Calculated properties

Pt9Fe in P-6m2 was studied in EAM (force field), where its shear modulus (Hill average) equals 60.55 GPa, its Young's modulus (Hill average) equals 168.6 GPa, its elastic constant C11 equals 383.6 GPa, its elastic constant C12 equals 247.8 GPa, its elastic constant C13 equals 193.8 GPa and its elastic constant C33 equals 327.2 GPa.
Cd3SSeTe in Cm was studied in PET-OMAD-S+D3(BJ) (machine-learned potential), where its shear modulus (Hill average) equals 13.38 GPa and its Young's modulus (Hill average) equals 37.05 GPa.
Within SevenNet-l3i5 (machine-learned potential), PbSiGe2 in P-4m2 (on the lattice of SnSiGe2) is found to have a shear modulus (Hill average) of 19.86 GPa, a Young's modulus (Hill average) of 55.15 GPa, an elastic constant C11 of 113.8 GPa, an elastic constant C12 of 66.41 GPa, an elastic constant C13 of 71.01 GPa and an elastic constant C33 of 97.11 GPa.
TiLi8O6 in P6_3cm was studied in LDA, where its shear modulus (Hill average) equals 53.65 GPa, its Young's modulus (Hill average) equals 133.1 GPa, its elastic constant C11 equals 150.6 GPa, its elastic constant C12 equals 57.77 GPa and its elastic constant C13 equals 51.35 GPa.
AlIn2P2As in P3m1 was studied in GFN1-xTB (tight binding), where its shear modulus (Hill average) equals 22.68 GPa, its Young's modulus (Hill average) equals 60.74 GPa, its elastic constant C11 equals 95.61 GPa, its elastic constant C12 equals 48.94 GPa, its elastic constant C13 equals 42.47 GPa and its elastic constant C33 equals 107.7 GPa.
Within EAM (force field), CoPdNi6 in P4/mmm is found to have a shear modulus (Hill average) of 70.12 GPa, a Young's modulus (Hill average) of 185.1 GPa, an elastic constant C11 of 226.8 GPa, an elastic constant C12 of 146.4 GPa, an elastic constant C13 of 144.4 GPa and an elastic constant C33 of 216.4 GPa.
Within MACE-MPA-0+D3(BJ) (machine-learned potential), SnZnSc2O6 in P-6m2 is found to have a shear modulus (Hill average) of 29.40 GPa, a Young's modulus (Hill average) of 82.87 GPa, an elastic constant C11 of 196.6 GPa, an elastic constant C12 of 174.2 GPa, an elastic constant C13 of 117.5 GPa and an elastic constant C33 of 178.0 GPa.
ZnAgMn2 in P4/mmm was studied in SevenNet-0 (machine-learned potential) (remark: doubtful: it relaxed to a cell whose proportions differ from the given one's by over 8%), where its shear modulus (Hill average) equals 41.15 GPa, its Young's modulus (Hill average) equals 104.3 GPa and its highest zone-centre vibration of the computed cell equals 222.9 cm⁻¹.
Within SevenNet-0 (machine-learned potential), SnBi2NiO6 in R3 is found to have a shear modulus (Hill average) of 38.85 GPa, a Young's modulus (Hill average) of 101.1 GPa, an elastic constant C11 of 165.8 GPa, an elastic constant C12 of 95.67 GPa, an elastic constant C13 of 44.62 GPa and an elastic constant C33 of 105.3 GPa.
Within SevenNet-l3i5 (machine-learned potential), NiCdZn2O4 in Cm is found to have a shear modulus (Hill average) of 18.20 GPa, a Young's modulus (Hill average) of 51.33 GPa, a Poisson's ratio (Hill average) of 0.410, a longitudinal speed of sound in a polycrystal of 4.595 km/s, a transverse speed of sound in a polycrystal of 1.793 km/s and an elastic Debye temperature of 254.7 K.
rock-salt ZrC in Fm-3m was studied in PET-MAD-S 1.6 (machine-learned potential), where its shear modulus (Hill average) equals 155.4 GPa, its Young's modulus (Hill average) equals 374.0 GPa, its elastic constant C11 equals 450.6 GPa, its elastic constant C12 equals 90.10 GPa, its elastic constant C44 equals 140.7 GPa and its Poisson's ratio (Hill average) equals 0.203. In experiments on it, the shear modulus is 173 GPa (face-centred cubic), the Young's modulus is 390 GPa (293 K), the C11 is 470 GPa (roughly, at room temperature, from phonon dispersion curves), the C12 is 98.7 GPa (rock salt, single crystal), the C44 is 160 GPa (roughly, at room temperature, from phonon dispersion curves) and the Poisson's ratio is 0.196 (cubic, polycrystal, 293 K).
RuTiCa2O6 in P4/mmm was studied in PET-OMat-S (machine-learned potential), where its shear modulus (Hill average) equals 78.88 GPa, its Young's modulus (Hill average) equals 205.5 GPa, its elastic constant C11 equals 275.1 GPa, its elastic constant C12 equals 140.1 GPa, its elastic constant C13 equals 110.2 GPa and its elastic constant C33 equals 292.9 GPa.
Within SevenNet-l3i5 (machine-learned potential), Fe2Y in P6_3/mmc is found to have a shear modulus (Hill average) of 30.34 GPa, a Young's modulus (Hill average) of 82.40 GPa, an elastic constant C11 of 139.3 GPa, an elastic constant C12 of 78.09 GPa, an elastic constant C13 of 75.50 GPa and an elastic constant C33 of 132.2 GPa.
Sn2ZrBa3O9 in P-3m1 was studied in SevenNet-l3i5 (machine-learned potential), where its shear modulus (Hill average) equals 88.88 GPa, its Young's modulus (Hill average) equals 221.5 GPa, its elastic constant C11 equals 262.2 GPa, its elastic constant C12 equals 85.53 GPa, its elastic constant C13 equals 87.86 GPa and its elastic constant C33 equals 261.6 GPa.
Within GGA-PBE, InAlPAs in Pmm2 (on the lattice of InAlPSb) is found to have a shear modulus (Hill average) of 31.69 GPa, a Young's modulus (Hill average) of 73.58 GPa, a Poisson's ratio (Hill average) of 0.161, a longitudinal speed of sound in a polycrystal of 4.606 km/s and a transverse speed of sound in a polycrystal of 2.928 km/s.
La2AsO2 in I4/mmm was studied in MACE-MPA-0 (machine-learned potential), where its shear modulus (Hill average) equals 36.32 GPa, its Young's modulus (Hill average) equals 96.74 GPa, its elastic constant C11 equals 167.2 GPa, its elastic constant C12 equals 88.39 GPa, its elastic constant C13 equals 64.70 GPa and its elastic constant C33 equals 117.3 GPa.
Cu3Mg3As4 in P-43m was studied in PET-OMAD-S (machine-learned potential), where its shear modulus (Hill average) equals 9.87 GPa, its Young's modulus (Hill average) equals 28.28 GPa, its elastic constant C11 equals 84.20 GPa, its elastic constant C12 equals 61.42 GPa and its elastic constant C44 equals 8.98 GPa.
Within MACE-MPA-0 (machine-learned potential), CaPbO2 in Pmma is found to have a shear modulus (Hill average) of 23.92 GPa, a Young's modulus (Hill average) of 61.41 GPa, a Poisson's ratio (Hill average) of 0.283, a longitudinal speed of sound in a polycrystal of 3.419 km/s, a transverse speed of sound in a polycrystal of 1.880 km/s and an elastic Debye temperature of 242.0 K.
Within SevenNet-l3i5 (machine-learned potential), Pd3Co2Si10 in I4/mmm (remark: doubtful: it relaxed to a cell whose proportions differ from the given one's by over 8%) is found to have a shear modulus (Hill average) of 20.75 GPa, a Young's modulus (Hill average) of 59.18 GPa, an elastic constant C11 of 164.7 GPa, an elastic constant C12 of 96.72 GPa, an elastic constant C13 of 130.5 GPa and an elastic constant C33 of 174.8 GPa.
Within LDA, Sn2Ag in Fm-3m is found to have a shear modulus (Hill average) of 4.33 GPa, a Young's modulus (Hill average) of 12.75 GPa, an elastic constant C11 of 94.92 GPa, an elastic constant C12 of 62.90 GPa, an elastic constant C44 of 1.03 GPa and a Poisson's ratio (Hill average) of 0.471.
HfO2 in Pca21 was studied in MACE-MPA-0+D3(BJ) (machine-learned potential), where its shear modulus (Hill average) equals 111.3 GPa, its Young's modulus (Hill average) equals 286.0 GPa, its Poisson's ratio (Hill average) equals 0.285, its longitudinal speed of sound in a polycrystal equals 5.928 km/s, its transverse speed of sound in a polycrystal equals 3.251 km/s and its elastic Debye temperature equals 484.2 K. Experimentally, HfO2 (P21/c) has a shear modulus of 109.2 GPa (powder, sonic resonance at room temperature) and a Debye temperature of 484 K (polycrystal, from elastic constants, from sonic-resonance elastic moduli). Experimentally, HfO2 (monoclinic, P21/c) has a Young's modulus of 240 GPa (298 K). Experimentally, HfO2 (phase not stated) has a Poisson's ratio of 0.2.
Within PET-OMAD-S (machine-learned potential), ZnMgGe2O6 in R3 is found to have a shear modulus (Hill average) of 78.75 GPa, a Young's modulus (Hill average) of 205.4 GPa, an elastic constant C11 of 346.7 GPa, an elastic constant C12 of 144.7 GPa, an elastic constant C13 of 88.97 GPa and an elastic constant C33 of 262.7 GPa.
HfW3Si3Ge in Pm was studied in MACE-MPA-0 (machine-learned potential), where its shear modulus (Hill average) equals 67.23 GPa, its Young's modulus (Hill average) equals 181.3 GPa, its Poisson's ratio (Hill average) equals 0.348, its longitudinal speed of sound in a polycrystal equals 4.885 km/s, its transverse speed of sound in a polycrystal equals 2.358 km/s and its elastic Debye temperature equals 318.4 K.
SnGe in F-43m was studied in GGA-PBE, where its shear modulus (Hill average) equals 29.36 GPa, its Young's modulus (Hill average) equals 72.13 GPa, its elastic constant C11 equals 73.25 GPa, its elastic constant C12 equals 29.80 GPa and its elastic constant C44 equals 35.92 GPa.
GaAl6PAs6 in Cm was studied in PET-MAD-S 1.6 (machine-learned potential), where its shear modulus (Hill average) equals 40.82 GPa, its Young's modulus (Hill average) equals 102.2 GPa, its Poisson's ratio (Hill average) equals 0.252, its Vickers hardness (empirical estimate) equals 6.164 GPa, its longitudinal speed of sound in a polycrystal equals 5.736 km/s and its transverse speed of sound in a polycrystal equals 3.301 km/s.
Within PET-OMAD-S (machine-learned potential), SiGe in Imm2 is found to have a shear modulus (Hill average) of 36.14 GPa, a Young's modulus (Hill average) of 92.69 GPa, a Poisson's ratio (Hill average) of 0.282, a Vickers hardness (empirical estimate) of 5.458 GPa, a longitudinal speed of sound in a polycrystal of 5.654 km/s and a transverse speed of sound in a polycrystal of 3.115 km/s.
Within rev-vdW-DF2, Sc2YN3 in Immm is found to have a shear modulus (Hill average) of 141.9 GPa, a Young's modulus (Hill average) of 340.5 GPa, a Poisson's ratio (Hill average) of 0.200, a longitudinal speed of sound in a polycrystal of 8.790 km/s, a transverse speed of sound in a polycrystal of 5.384 km/s and an elastic Debye temperature of 762.8 K.
Hf2PbCaO6 in P4/mmm was studied in GGA-PBEsol, where its shear modulus (Hill average) equals 83.53 GPa, its Young's modulus (Hill average) equals 216.8 GPa, its elastic constant C11 equals 371.5 GPa, its elastic constant C12 equals 82.44 GPa and its elastic constant C13 equals 82.47 GPa.
HfCd2GeO6 in R3 was studied in PET-MAD-S 1.6 (machine-learned potential), where its shear modulus (Hill average) equals 55.07 GPa, its Young's modulus (Hill average) equals 148.3 GPa, its elastic constant C11 equals 301.2 GPa, its elastic constant C12 equals 157.3 GPa, its elastic constant C13 equals 98.74 GPa and its elastic constant C33 equals 197.1 GPa.
Within SevenNet-l3i5 (machine-learned potential), NbTiBa2O6 in P4/mmm is found to have a shear modulus (Hill average) of 85.21 GPa, a Young's modulus (Hill average) of 216.3 GPa, an elastic constant C11 of 279.0 GPa, an elastic constant C12 of 98.56 GPa, an elastic constant C13 of 96.61 GPa and an elastic constant C33 of 264.5 GPa.
Within Tersoff (force field), wurtzite carborundum (started as wurtzite) is found to have a shear modulus (Hill average) of 190.3 GPa, a Young's modulus (Hill average) of 452.0 GPa, an elastic constant C11 of 505.8 GPa, an elastic constant C12 of 122.8 GPa, an elastic constant C13 of 94.48 GPa and an elastic constant C33 of 534.4 GPa. In the lab, SiC (phase not stated) shows a Young's modulus of 420 GPa (297 K, CVD). In the lab, SiC (α, P63mc) shows a shear modulus of 191 GPa (polycrystal, dynamic resonance).
Within PET-OMAD-S (machine-learned potential), In4GaSb5 in Imm2 is found to have a shear modulus (Hill average) of 20.60 GPa, a Young's modulus (Hill average) of 53.00 GPa, a Poisson's ratio (Hill average) of 0.286, a Vickers hardness (empirical estimate) of 3.110 GPa, a longitudinal speed of sound in a polycrystal of 3.484 km/s and a transverse speed of sound in a polycrystal of 1.906 km/s.